Compound, Space group, Case, observed, Theory, Remark, Electron work function [eV]
Ti7C2N5(100) surface, #12, 9.4 Å slab, -, DFT-PBEsol, -, 3.1
Nb2CN, P3m1, "(11-20) surface, 9.8 Å film", -, DFT-PBE, -, 3.9
NiCoHfSi2(100) surface, #119, 7.4 Å slab, -, DFT (LDA), -, 4.7
Sn2Ge2H, -, "sheet, Cl substituted for the outermost H atoms", -, rVV10, -, 6.2
Sc4S3Se3, -, "neutral S vacancy (3-fold site) in a sheet, 20-atom cell", -, WC, doubtful, 4.7
Mo3TiCN(100) surface, #44, 8.5 Å slab, -, DFT (LDA), -, 4.3
2H-niobium(IV) sulfide, -, "sheet, 4-layer-thick film", -, rVV10, -, 6.2
TaW2, -, "(001) film, about 14 Å thick ({110} on the underlying cubic axes), with Mo for the outermost W", -, rev-vdW-DF2, -, 4.7
tungsten digermanide(100) surface, #139, 5.0 Å slab, -, DFT-PBE, -, 4.7
iron monosulfide, -, sheet, -, DFT-PBEsol, -, 4.9
BaCu2Ga, R-3m, "(11-20) surface, 4.3 Å film", -, r2SCAN+D3(BJ), -, 2.9
tungsten mononitride(10-10) surface, #186, 7.5 Å slab, WN (phase not stated): work function 5 eV, DFT-PBE, -, 4.1
Ni2Pd(10-10) surface, #164, 9.1 Å slab, -, DFT-r2SCAN, -, 4.7
BiSbSeTe2, -, "neutral Bi-on-Se antisite defect in a sheet, 20-site supercell", -, DFT-PBEsol, -, 5.0
Al2Ti, -, "(010) film, thickness of about 12 Å, with substitution of the outermost Al by Si", -, DFT-PBE, -, 3.7
MnP-type PtGe, Pnma, "(010) surface, 7.4 Å film", -, DFT (LDA), -, 4.9
zirconium nitride bromide, -, "S replacing Br in a sheet, 25% S substitution", -, DFT-PBE, doubtful, 6.0
C7Si(11-20) surface, #156, 6.6 Å slab, -, DFT-PBE, -, 5.1
NiRuGe2(110) surface, #123, 8.5 Å slab, -, DFT-PBEsol, -, 4.7
NiCoFe2(100) surface, #139, 3.6 Å slab, -, DFT-PBE, -, 4.6
FeCo(010) surface, #65, 8.0 Å slab, -, DFT-PBEsol, -, 5.0
graphite (carbon), #194, "sheet, thickness 1 layer", "C (graphene, P63/mmc): work function 4.6 eV (monolayer)", optB88-vdW, doubtful, 4.5
Co4Fe(100) surface, #12, 3.6 Å slab, -, DFT-PBE, -, 4.2
W2MoSi6, Fmmm, "(100) surface, 9.1 Å film", -, DFT-PBE, -, 4.3